Calculated properties

1. K$_{4}$Ce$_{3}$HfSe$_{8}$ (R$\bar{3}$m): r2SCAN+rVV10 Ce 5d partial density of states at the Fermi level per eV per Ce atom 0.48, Ce 4f partial density of states at the Fermi level per eV per Ce atom 0.95, Hf 5d partial density of states at the Fermi level per eV per Hf atom 2.13, Se 4p partial density of states at the Fermi level per eV per Se atom 0.052
2. Na$_{2}$Cr$_{2}$TaSe$_{6}$ (C2/m): DFT-r2SCAN E_above_hull 59 meV per atom, E$_{coh}$ 3.93 eV/atom, calculated density 5.30 g/cc, spin-orbit-corrected formation energy per atom -1.001 eV/atom
3. BaCa5Ag6 (Cmmm): DFT-r2SCAN calculated band-gap energy 0.00 eV
4. YMg7 (I4/mmm): DFT-r2SCAN unscreened Drude plasma energy 5.36 eV, lowest of the three principal unscreened plasma energies 4.14 eV, lowest volume plasmon energy E$_{p}$ 11.08 eV, plasmonic figure of merit −ε′/ε″ at 633 nm 0.94, solar absorptance of an opaque sample 25 %, visible light transmission (VLT) through a 10 nm film 21 %
5. K2CeCuF8 (P-1): DFT-r2SCAN effective mass of electrons along the crystallographic a axis 6.8 m₀
6. LaNi$_{4}$Rh (Cmmm): DFT-r2SCAN optical absorption per unit volume of a small spherical particle in water between 400 and 700 nm 14 μm²/μm³, optical absorption per unit volume of a small spherical particle in water between 700 and 1350 nm 4.0 μm²/μm³
7. NiAsS (P21/c): DFT-r2SCAN volume per atom 15.7 Å³ per atom [experiment: NiAsS (P213): volume = 15.34 Å³/atom (diffraction)]
8. Sr$_{2}$NiRhZn$_{6}$ (Fm$\bar{3}$m): DFT-r2SCAN Sr 4d partial density of states at the Fermi level per eV per Sr atom 0.55, Ni 3d partial density of states at the Fermi level per eV per Ni atom 0.30, Rh 4d partial density of states at the Fermi level per eV per Rh atom 0.26, Zn 3d partial density of states at the Fermi level per eV per Zn atom 0.005